Simulation summary

Compound  Symmetry  Case  experimental value  Theory  Result
Na2Pb3S4  C2/m, #12  (11-1) surface plane  -  r2SCAN+rVV10  surface energy 0.3 J/m2
ordered Cd0.75Zn0.25O  Pmn21, #31  -  -  r2SCAN  shear modulus 21 GPa; Young's modulus 59 GPa
Ti5Re4Zn  P4/mmm, #123  -  -  r2SCAN  density 11.53 g/cm³; energy above competing phases 30 meV/atom; cohesive energy 5.93 eV/atom; states at Fermi level 0.74 per eV per atom
MgAl36N36  P3m1, #156  spin-paired calculation  -  r2SCAN  volume 11 Å³/atom
SrHf3N4  R-3m, #166  (01-18) surface plane  -  r2SCAN  work function 2.1 eV
Hf2CuGe2  P4/mbm, #127  (211) surface plane  -  the study of adsorption in HSE06 (starting from r2SCAN's structures)  adsorption energy of H by HSE06 -1.062 eV; adsorption energy of CO by HSE06 -1.90 eV; adsorption energy of H less that of CO by HSE06 0.84 eV
Zn4Se3S  R3m  -  -  r2SCAN  calculated band gap 1.9 eV
Dy3CoO6  Cmc21, #36  -  -  r2SCAN  density 8.11 g/cm³; energy above competing phases 44 meV/atom
Cs2NiAs2  Cmcm, #63  (010) surface plane, spin-paired calculation  -  r2SCAN  surface energy 0.2 J/m2
indium(II) selenide  I4/mmm, #139  -  InSe (R3m): band gap 1.22 eV (modulated reflectance at room temperature)  HSE06  calculated band gap 0.1 eV
Y5N  R-3m  -  -  r2SCAN  volume 27 Å³/atom
HfZr2N4  Cmcm, #63  elements: metals  -  r2SCAN  energy of the cheapest swap of two unlike atoms -0.26 eV